Computed values

| Formula | Space group | System | Method | Remark | Result | experiment |
|---|---|---|---|---|---|---|
| TaTi<sub>2</sub>B<sub>6</sub> | #191 | - | HSE06 | - | mean density of states in a window of roughly ±0.2 eV centred on E<sub>F</sub> 0.185 states/eV per atom | - |
| VTaCu<sub>6</sub>Te<sub>8</sub> | #115 | - | v2-sregTM | - | calculated minimum direct energy gap 0.905 eV | - |
| Pt<sub>2</sub>Nb | #71 | - | rVV10 | - | mean atomic volume 16.6 Å3/atom | volume 15.60 Å³/atom (diffraction) |
| TaAu<sub>3</sub>SSe<sub>3</sub> | #160 | cell parameters taken from Ag<sub>3</sub>TaSSe<sub>3</sub> | DD-PBE0 | - | calculated VBM–CBM gap 1.10 eV | - |
| Zn<sub>2</sub>Co<sub>3</sub>Ti | #123 | - | RPA@r2SCAN | doubtful: it includes the strain energy of another functional's geometry | formation energy per atom -0.13 eV atom⁻¹ | - |
| β-Ni<sub>4</sub>Mo | - | - | HSE06 | - | lowest optical phonon frequency at Γ (imaginary shown as negative) 182.8 1/cm | - |
| GaAg<sub>3</sub>Eu | #107 | - | PBEsol+U | - | calculated VBM–CBM gap 0.00 eV | - |
| ScNbO4 | Cmc21 | - | HSE06 | doubtful: two programs disagree under PBEsol | shortest O–neighbor distance in the first coordination shell 1.783 Å | - |
| CrGaV2O8 | C2/m | - | HLE17 | - | net magnetic moment μ 0.25 μB/atom | - |
| CrWN | #129 | - | HSE12s | - | K<sub>0</sub> 374 GPa | - |
| GaBNSb | #26 | - | r2SCAN | - | mean atomic volume 17.2 Å3/atom | - |
| Lu<sub>2</sub>RbCsO<sub>4</sub> | #187 | - | r2SCAN | - | formation energy per atom -2.91 eV atom⁻¹ | - |
| Sn<sub>2</sub>VTiO<sub>8</sub> | #71 | - | PBEsol | - | formation energy per atom -2.21 eV atom⁻¹ | - |
| ZnAt<sub>2</sub> | #122 | - | HSE06 | - | calculated VBM–CBM gap 2.79 eV | - |
| As<sub>5</sub>P<sub>3</sub> | #156 | under uniaxial strain of +1% in the [11-20] direction | rev-vdW-DF2 | - | mean density of states in a window of roughly ±0.2 eV centred on E<sub>F</sub> 0.151 states/eV per atom | - |
| SnLiRbCl<sub>6</sub> | #149 | - | PET-OMat-S (machine-learned potential) | - | G<sub>H</sub> 6.15 GPa; VRH Young's modulus 15.96 GPa; C<sub>11</sub> 23.98 GPa; C<sub>12</sub> 9.75 GPa; C<sub>13</sub> 7.42 GPa; C<sub>33</sub> 21.19 GPa | - |
| Ta<sub>2</sub>BiInO<sub>8</sub> | #2 | under biaxial strain of +1.6% in the (001) plane | HSE06 | - | calculated VBM–CBM gap 4.40 eV | - |
| MgAgAl4 | C2/m | +0.8% biaxial strain in the (001) plane | mBEEF | - | mean density of states in a window of roughly ±0.2 eV centred on E<sub>F</sub> 0.345 states/eV per atom; strain energy 0.753 meV/atom; mean in-plane stress (negative in compression) 0.689 GPa | - |
| Te2Se | P63mc | +2% uniaxial strain along [1-100] | LDA | without LO-TO splitting | highest optical phonon frequency at Γ 192 1/cm | - |
| SnCoMg<sub>2</sub> | #194 | - | r2SCAN | - | lowest optical phonon frequency at Γ (imaginary shown as negative) 83.59 1/cm | - |
| LaPdSn | P-6m2 | - | HSE06 | - | lowest optical phonon frequency at Γ (imaginary shown as negative) 90.81 1/cm | - |
| PtCa<sub>6</sub>O<sub>8</sub> | #225 | - | r2SCAN | - | mean atomic volume 14.0 Å3/atom | - |
| Al<sub>3</sub>Pd<sub>5</sub> | #65 | - | LDA | - | formation energy per atom -0.87 eV atom⁻¹ | - |
| RhNb | #123 | - | BEEF-vdW | without LO-TO splitting | highest optical phonon frequency at Γ 214 1/cm | - |
| La<sub>2</sub>Mg<sub>3</sub>Ca | #123 | - | PBEsol | - | mean density of states in a window of roughly ±0.2 eV centred on E<sub>F</sub> 0.890 states/eV per atom; G<sub>H</sub> 18.79 GPa; VRH Young's modulus 47.13 GPa; C<sub>11</sub> 41.97 GPa; C<sub>12</sub> 30.61 GPa; C<sub>13</sub> 24.54 GPa | - |
| B-type yttrium(III) oxide | - | under uniaxial strain of +1.5% in the [100] direction | DD-RSH-CAM | - | calculated minimum direct energy gap 7.287 eV | unstrained Y2O3 (Ia-3): band gap 5.6 eV (approximate) |
| ZnCuBaAs<sub>2</sub> | #119 | - | rSCAN | - | mean density of states in a window of roughly ±0.2 eV centred on E<sub>F</sub> 0.404 states/eV per atom | - |
| BiCd<sub>2</sub>YO<sub>6</sub> | #146 | - | PBEsol | - | harmonic mean of the directional hole effective masses 3.219 m_e; G<sub>H</sub> 55.01 GPa; VRH Young's modulus 146.0 GPa; C<sub>11</sub> 237.4 GPa; C<sub>12</sub> 126.5 GPa | - |
| Al<sub>2</sub>GaInSb<sub>3</sub>As | #8 | - | WC | - | calculated VBM–CBM gap 0.00 eV | - |
| ThLiNSe | #166 | - | PBEsol | - | lowest optical phonon frequency at Γ (imaginary shown as negative) 82.52 1/cm; average ε<sub>∞</sub> 6.857; orientationally averaged refractive index in the long-wavelength limit 2.619; birefringence Δn (n<sub>e</sub> − n<sub>o</sub>) -0.046 | - |
| Ca3Al4Zn2 | P-62m | - | MACE-MPA-0 (machine-learned potential) | - | K<sub>0</sub> 49 GPa | - |
| Ag<sub>2</sub>SrSiS<sub>4</sub> | #23 | cell parameters taken from BaAg<sub>2</sub>SiS<sub>4</sub> | SCAN0 | - | calculated VBM–CBM gap 2.79 eV | unstrained Ag2SrSiS4 (tetragonal Ag2BaGeS4 type, I-42m): band gap 2.08 eV (powder, diffuse reflectance) |